According to DFT (PBE), NbTi (Fd-3m) (spin-paired calculation) has a volumetric mass density of 6.62 g/cm^3, an E_coh per atom of 6.09 eV per atom and a DOS(E_F) of 2.11 per eV per atom. At the DFT (r2SCAN) level, MoLiO2 (P-1) shows a calculated min. direct gap of 1.36 eV. According to HSE06+D3, Bi2CaSe2S2 (R-3m) has a calculated band-gap energy of 1.30 eV. According to DFT (r2SCAN), IrCaGe3 (I4mm) has a net spin moment of 0.00 μB/atom. According to an optimally tuned hybrid (PBE-based, with a spin-orbit correction), AgSrLiTe2 (P3m1) has an offset of the lowest direct gap above the band gap, calculated with the optimally tuned hybrid of 0.00 eV. At the DFT (r2SCAN) level, Ni4PdPt (P4/mmm) shows a volumetric mass density of 12.14 g/cm^3, an E_compound − E_competing phases of 55 meV atom⁻¹, an E_coh per atom of 4.74 eV per atom and a DOS(E_F) of 1.12 per eV per atom. At the HSEsol level, NaCsSb2 (C222_1) shows a calculated band-gap energy of 0.49 eV. At the DFT (r2SCAN) level, WMgLuLiO6 (R3) shows a net spin moment of 0.00 μB/atom. At the DFT (PBE) level, LaLiTe2 (P3m1) shows a volumetric mass density of 4.76 g/cm^3, an E_compound − E_competing phases of 35 meV atom⁻¹ and an E_coh per atom of 4.03 eV per atom. According to DFT (r2SCAN), IrZrK2O6 (Fm-3m) has a volumetric mass density of 5.89 g/cm^3, an E_compound − E_competing phases of -39 meV atom⁻¹ and an E_coh per atom of 5.22 eV per atom. At the r2SCAN+rVV10 level, Zn2I3Br (C2) shows a shear modulus G of 9 GPa and an E-modulus of 21 GPa. At the DD-r2SCANH with spin-orbit coupling level, AgLi5S3 (Imm2) shows a calculated band-gap energy of 4.57 eV. According to DFT (r2SCAN), Ge (P-3m1) has a mean atomic volume of 23.0 Å³/atom. As measured, Ge (Fd-3m) has a volume of 22.64 Å³/atom (298 K, diffraction). At the r2SCAN+rVV10 level, Cu2YNaO4 (P4/mmm) shows a volumetric mass density of 5.56 g/cm^3 and an E_coh per atom of 5.08 eV per atom. At the DFT (r2SCAN) level, Na2B4O7 (C2) shows a volumetric mass density of 2.36 g/cm^3, an E_compound − E_competing phases of 100 meV atom⁻¹ and an E_coh per atom of 6.00 eV per atom. When Na2B4O7 (amorphous) is measured, the density is 2.4 g/cm³. According to hybrid DFT (HSE06), HgLu2F8 (Cm) has a calculated band-gap energy of 5.41 eV. According to hybrid DFT (HSE06), RhSeI (P3m1) has a calculated min. direct gap of 1.38 eV and a calculated energy gap including spin-orbit interaction of 0.28 eV. According to DFT (r2SCAN), PtThGe (P6_3/mmc) has a ΔH_f of -1.19 eV per atom. At the r2SCAN+U level, CrBaSiO4 (Pmn2_1) shows a volumetric mass density of 4.36 g/cm^3. According to DFT (r2SCAN), Sc5Mg2Rh2Cd3 (F-43m) (no spin) has a ΔH_f of -0.42 eV per atom. At the DFT (PBE) level, Mn2LaGe2 (I4/mmm) shows a net spin moment of 0.00 μB/atom. Measurements on it find a saturation moment per atom of 0.6 μB (ThCr2Si2 type, powder, 4.2 K, at 20 kOe, Faraday method). At the hybrid DFT (HSE06) level, SnSbAsTe (R3m) shows an electronic band gap at the HSE06 level of 0.00 eV. According to r2SCAN+rVV10, ZnSeO4·H2O (C2/c) has a volumetric mass density of 3.99 g/cm^3, an E_compound − E_competing phases of -16 meV atom⁻¹ and an E_coh per atom of 3.69 eV per atom. At the DFT (PBE) level, K2NiSb2 (Cmcm) shows a volumetric mass density of 3.93 g/cm^3, an E_compound − E_competing phases of 21 meV atom⁻¹, an E_coh per atom of 2.72 eV per atom and a DOS(E_F) of 0.177 per eV per atom.